Formula  Space group  Case  Theory  Remark  Result  measured
β-berlinite (AlPO4)  -  -  TASK  doubtful  mh* (harmonic average over directions) 3.679 m0  -
RuNaO3  R-3c  -  GGA-PBEsol  not the ground state; doubtful  formation energy per atom -1.3 eV per atom  -
NiPdFe  Amm2  -  SevenNet-l3i5 (machine-learned potential)  -  bulk modulus 171 GPa  -
Al3Ga3In2As8  P3m1  -2.4% biaxial strain parallel to (10-10)  HSE  -  computed direct band gap 1.021 eV  -
TiZnF6  Fm-3m  -  LC-ωPBE  -  computed direct band gap 12.34 eV  -
Rb  Im-3m  -  PBEsol+D3  -  bulk modulus 4 GPa  bulk modulus = 3.06 GPa
V2NbP  Cmcm  -2% biaxial strain parallel to (001)  optPBE-vdW  -  mean density of states in a window of roughly ±0.2 eV centred on EF 0.588 states/eV per atom  -
HfZrVS6  P312  -  sX-LDA  -  maximum spin magnetic moment on a single atom 1.977 μ_B  -
HfTi2PdNi3P4  Pm  at 8 GPa  GGA-PBEsol  -  computed band gap 0.0 eV  -
GaPd2S3  Cm  -  MACE-MPA-0 (machine-learned potential)  -  wavenumber of the lowest-lying optical phonon at the Brillouin zone centre (negative if imaginary) 57.53 1/cm  -
GaAlBP3  Cm  -  r²SCAN  -  polycrystalline longitudinal sound velocity 7.934 km s⁻¹; polycrystalline shear wave velocity 4.749 km s⁻¹; ΘD (elastic) 606.0 K  -
Ni2V  I4/mmm  -  DFT-LDA  -  average volume per atom 11 Å3/atom  Ni2V (Immm): volume = 11.57 Å³/atom (diffraction)
Al4Ti5  P63/mcm  -  GGA-PBEsol  -  mean density of states in a window of roughly ±0.4 eV centred on EF 0.886 states/eV per atom  -
ScBiO4  Cmmm  +1% biaxial strain in the (010) plane  GW (G₀W₀@HSE06)  -  onset of the high-absorption region (α ≥ 10/μm) 3.444 eV; reflectance at 589 nm 14.73 %; refractive index n (λ = 589 nm) 2.245; optical extinction coefficient at a wavelength of 589 nm 0.000; refractive index n (λ = 193 nm) 2.146; optical extinction coefficient at a wavelength of 193 nm 0.475  -
GaLiLa  P63/mmc  -  HSE  doubtful: it includes the strain energy of another functional's geometry  formation energy per atom -0.4 eV per atom  -
C5RuSe5  C2/c  P = 2 GPa  M08-SO  -  computed direct band gap 3.823 eV  -
BiTi  P213  -  HSE  -  bulk modulus 101 GPa  -
Al2Mg3S5Se  R3  -  SevenNet-l3i5 (machine-learned potential)  -  average volume per atom 24 Å3/atom  -
ScBa2C4  I4/mmm  -  SevenNet-l3i5 (machine-learned potential)  -  bulk modulus 46 GPa  -
CuTa  Pm-3m  -  GGA-PBEsol  -  bulk modulus 205 GPa  -
Ti2SiGeO8  I-4m2  -  HSE  -  formation energy per atom -2.6 eV per atom  -
HfVW2O10  Cm  -  GGA-PBEsol  -  average volume per atom 13 Å3/atom  -
Ba3As2S8  P-3m1  -0.75% biaxial strain in the (0001) plane  DFT-LDA  -  effective mass of electrons 0.37 m0  -
BiAuCs2  Cmcm  +3% biaxial strain parallel to (100)  MACE-MPA-0 (machine-learned potential)  -  energy relative to the unstrained structure 6.177 meV per atom; mean in-plane normal stress in the tension-positive convention 0.676 GPa  -